Calculated properties

When C26H10F2N4S2 [P-1] is calculated with HSE06+D3, the theoretical smallest direct gap is 0.961 eV. When Pb2GeF8 [C2/m] is calculated with DFT-HSE06, the theoretical smallest direct gap is 6.181 eV. In the lab, CaTiO3 (orthorhombic perovskite, Pnma) shows a smallest direct gap of 3.5 eV (Gamma-Gamma, approximate). We ran DFT-HSE06 on tetragonal CaTiO3 perovskite and found that its theoretical smallest direct gap is 3.838 eV. When BaCu2O2 [I41/amd] (-1% uniaxial strain along [100]) is calculated with DFT (LDA), the theoretical smallest direct gap is 1.382 eV. In experiments on SnSe2 (phase not stated), the smallest direct gap is 1.97 eV (single crystal, 77 K, allowed direct transitions, n-type, optical absorption). We ran HSE06+D3(BJ) on 18R-SnSe2 [R-3m] and found that its theoretical smallest direct gap is 1.573 eV. When C26H10N4 [P-1] (at 8 GPa) is calculated with r2SCAN50 (remark: doubtful: the k-mesh, or the interpolation on it, may be too coarse), the theoretical smallest direct gap is 2.257 eV. When MgAgAlSe3 [Cm] (-3% uniaxial strain along [010], other dimensions held) is calculated with PBEsol+D3, the theoretical smallest direct gap is 1.011 eV. We ran HLE17 on Ba5N4 [Cmce] and found that its theoretical smallest direct gap is 0.957 eV. Experimentally, unstrained Sb2SeTe2 (R-3m) has a band gap of 0.34 eV (296 K, optical transmission). We ran HSE06+D3 on tetradymite-type Sb2SeTe2 [R-3m] (+5.4% shear strain between [1-100] and [0001]) and found that its theoretical smallest direct gap is 0.255 eV, its energy relative to the unstrained cell is 3.504 meV/atom and its shear stress is 0.555 GPa. When SrSbS4 [P-1] (+3% biaxial strain in the (001) plane) is calculated with r2SCANh, the theoretical smallest direct gap is 1.954 eV. We ran M06-SX on ordered Cd0.75Mg0.125Zn0.125S0.75Se0.25 [Fmm2] and found that its theoretical smallest direct gap is 2.221 eV. When ordered Si0.5Ge0.3Sn0.2 [Cm] (-1.5% uniaxial strain along [001]) is calculated with mBJ, the theoretical smallest direct gap is 0.816 eV. When Ti2CdI4 [C2/m] is calculated with LAK (remark: doubtful: the gap is so narrow that the bands may be crossed or inverted), the theoretical smallest direct gap is 0.236 eV. We ran DFT-PBEsol on CsMg3ZnBiAs2 [Pmm2] and found that its theoretical smallest direct gap is 0.455 eV. When Pb5Sn2Se7 [Immm] (Immm order with 48% unlike pairs) is calculated with DFT-r2SCAN, the theoretical smallest direct gap is 0.234 eV. We ran TM on Ba4CaTe5 [R-3m] and found that its theoretical smallest direct gap is 2.048 eV. We ran DFT-r2SCAN on Ca4SnTe5 [I4/mmm] (at 3 GPa) and found that its theoretical smallest direct gap is 0.772 eV. When KTaSe2 [P63/mmc] is calculated with MS2, the theoretical smallest direct gap is 1.233 eV. When Mg2CdZnTe4 [Cm] (-1.5% uniaxial strain along [001]) is calculated with HLE17, the theoretical smallest direct gap is 2.104 eV. We ran DFT-r2SCAN on Ga4B3N6As [R3m] and found that its theoretical smallest direct gap is 0.157 eV. We ran DFT-HSE06 on Pb5HgSe6 [C2/m] (+1.5% biaxial strain in the (001) plane) and found that its theoretical smallest direct gap is 1.269 eV, its energy relative to the unstrained cell is 2.523 meV/atom and its mean in-plane stress, positive in tension is 0.962 GPa. We ran M06 on CuIn5S4Se4 [P-42m] and found that its theoretical smallest direct gap is 1.877 eV. We ran AM05 on LuTaSe4 [P2/c] (at 0.5 GPa) and found that its theoretical smallest direct gap is 0.481 eV. We ran DFT-HSE06 on Sn4ZnSe5 [I4] and found that its theoretical smallest direct gap is 1.096 eV.